Computed values

Task: estimate the r2SCAN result for ZnZrO3 in C2/m.
Answer: volumetric mass density 5.42 g/cm3, E_hull (compound itself excluded from the hull) 81 meV/atom and E_coh 5.96 eV/atom

Task: estimate the r2SCANh result for InGa3N4 in Pmc21.
Answer: computed E_g^dir 2.18 eV, volumetric mass density 6.46 g/cm3 and E_hull (compound itself excluded from the hull) 29 meV/atom
Measurements on In0.25Ga0.75N (alloy, wurtzite, P63mc) find a band gap of 2.71 eV (film, spectroscopic ellipsometry).

Task: estimate the r2SCAN+U result for Ac4Mn3PdO12 in R-3.
Answer: formation energy -2.82 eV/atom

Q: What does r2SCAN+rVV10 give for In4As2Se3 in P-6m2?
A: The formation energy is -0.45 eV/atom.